First-principles data

orthorhombic In₅PAsSb₃ (Imm2) was studied in DFT-r2SCAN, where its formation energy equals -0.27 eV/atom.

Ba2ScRuO6 (Fm-3m) was studied in DFT-r2SCAN (remark: not the ground state), where its net magnetic moment equals 0.30 μB/atom.

tetragonal V₂PtSi₂ (P4/mbm) was studied in r2SCAN+rVV10, where its density of states within about 0.2 eV of the Fermi level equals 0.790 states/eV per atom.

monoclinic Cd₃MgSeTe₂S (Pm) was studied in GLLB-SC, where its hole mass (harmonic mean over directions) equals 0.336 m_e.

tetragonal ZnAl₂Ba₃ (P4/mmm) was studied in AM05, where its formation energy equals -0.04 eV/atom.

Within Stillinger-Weber (force field), trigonal ZnCd₃STe₃ (P3m1) is found to have a shear modulus (Hill average) of 23.00 GPa, a Young's modulus (Hill average) of 59.60 GPa, an elastic constant C11 of 81.71 GPa, an elastic constant C12 of 34.24 GPa, an elastic constant C13 of 30.58 GPa and an elastic constant C33 of 83.97 GPa.

zinc telluride (+4.5% [001]/[110] shear strain) was studied in DFT (LDA) (remark: without LO-TO splitting), where its highest zone-center phonon frequency equals 192 cm-1. Experiment gives unstrained ZnTe (zinc blende, F-43m) a highest zone-centre phonon of 177 cm⁻¹ (single crystal, 300 K, off-resonance Raman).

trigonal Sn₃V₂S₇Se₃ (P3m1) was studied in PBEsol+SOC, where its net magnetic moment equals 0.14 μB/atom.

B2 TiRu (Pm-3m) (+4.5% shear strain between [001] and [110]) was studied in PET-OMAD-S (machine-learned potential), where its energy relative to the unstrained cell equals 7.544 meV/atom and its shear stress equals 3.816 GPa.

orthorhombic AlIn₃P₃As (Amm2) (under biaxial strain of -2.4% in the (010) plane) was studied in r2SCAN+D3(BJ)-ATM, where its static dielectric constant equals 11.6.

tetragonal Ti₂Ta₂GeSi (P4mm) (lattice parameters set to Ta₂V₂GeSi values) was studied in DFT-PBEsol, where its resistivity from phonons at 300 K (in the basal plane) equals 13.63 μΩ cm, its resistivity from phonons at 300 K (along c) equals 35.42 μΩ cm, its electron-phonon coupling constant λ equals 0.283 and its electrons' mean free path at 300 K equals 7.489 nm.

monoclinic In₂Sr₂O₅ (C2/m) was studied in PET-OMat-S (machine-learned potential), where its shear modulus (Hill average) equals 45.69 GPa, its Young's modulus (Hill average) equals 120.2 GPa, its Poisson's ratio (Hill average) equals 0.315, its longitudinal speed of sound in a polycrystal equals 5.391 km/s, its transverse speed of sound in a polycrystal equals 2.801 km/s and its elastic Debye temperature equals 375.5 K.

Within DFT-PBEsol, monoclinic In₂Li₂Se₃Te (C2) is found to have a formation energy of -0.77 eV/atom.

Within AM05, hexagonal Zr₆Si₂P (P6̄2m) (lattice parameters set to Zr₆Al₂P values) is found to have a calculated band gap of 0.00 eV.

tetragonal Ga₂MgSiSb₄ (I4̄2m) was studied in DFT-PBEsol, where its elastic constant C33 equals 69.21 GPa, its elastic constant C44 equals 31.83 GPa, its Poisson's ratio (Hill average) equals 0.285, its longitudinal speed of sound in a polycrystal equals 4.120 km/s, its transverse speed of sound in a polycrystal equals 2.258 km/s and its elastic Debye temperature equals 243.2 K.

Within DFT-PBEsol, orthorhombic NiVSi (Imma) (lattice parameters set to NbNiSi values) is found to have an electron-phonon coupling constant λ of 0.422 and an electrons' mean free path at 300 K of 2.466 nm.